When monoclinic AgZnGaS3 in P2_1, #4 is calculated with r2SCAN+rVV10, the bulk modulus B is 75 GPa.
When tetragonal BaTbCuO2(BO3) in P4bm, #100 is calculated with r2SCAN+U, the bulk modulus B is 122 GPa.
When Pr5GeSi2 in I4/mcm is calculated with PBEsol, the bulk modulus B is 60 GPa.
When tetragonal TcNi6Ga in P4/mmm, #123 is calculated with r2SCAN, the bulk modulus B is 224 GPa.
When L11 NiCu is calculated with PBEsol, the bulk modulus B is 203 GPa.
When orthorhombic LaFeAl4 in Pmma, #51 is calculated with r2SCAN, the bulk modulus B is 80 GPa.
When rhombohedral RaSiO3 in R-3m, #166 is calculated with r2SCAN, the bulk modulus B is 139 GPa.
We ran r2SCAN on tetragonal ScIn in P4/mmm, #123 and found that its bulk modulus B is 72 GPa.
When tetragonal In4PbBi3 in I4/mcm, #140 is calculated with r2SCAN, the bulk modulus B is 42 GPa.
When MgFeCr4O8 in F-43m is calculated with r2SCAN+U, the bulk modulus B is 190 GPa.
When monoclinic Na3BS3 in C2/c, #15 is calculated with r2SCAN, the bulk modulus B is 23 GPa.
We ran r2SCAN+rVV10 on tetragonal ReAlGe in I4mm, #107 and found that its bulk modulus B is 211 GPa.
We ran r2SCAN on orthorhombic Ti4GeN2 in Cmcm, #63 and found that its bulk modulus B is 201 GPa.
We ran r2SCAN+rVV10 on tetragonal Ag2InGaSe4 in I-4, #82 and found that its bulk modulus B is 56 GPa.
We ran PBEsol on Ti4WIr3 in Im-3m and found that its bulk modulus B is 241 GPa.
When orthorhombic Cd3Te2S in Cmc2_1, #36 is calculated with r2SCAN+rVV10, the bulk modulus B is 48 GPa.
We ran r2SCAN on rhombohedral K2Cd(CO3)2 in R-3m, #166 and found that its bulk modulus B is 60 GPa.
We ran r2SCAN+D4 on GaGeTe in R-3m and found that its bulk modulus B is 31 GPa.
We ran r2SCAN+U+rVV10 on ScTe2 in Pnma and found that its bulk modulus B is 40 GPa.
When cubic VN in Fm-3m, #225 is calculated with PBEsol, the bulk modulus B is 346 GPa. As measured, VN (Fm-3m) has a bulk modulus of 267.7 GPa (film, from elastic constants measured by line-focus acoustic microscopy).
We ran r2SCAN on orthorhombic HoFeC2 in Amm2, #38 and found that its bulk modulus B is 162 GPa.
When tetragonal BiSc4Te3 in I4/mmm, #139 is calculated with r2SCAN, the bulk modulus B is 66 GPa.
When Ti3TlN in Pm-3m is calculated with PBEsol, the bulk modulus B is 170 GPa.
We ran r2SCAN on cubic Sc3AsTe3 in I4_132, #214 and found that its bulk modulus B is 50 GPa.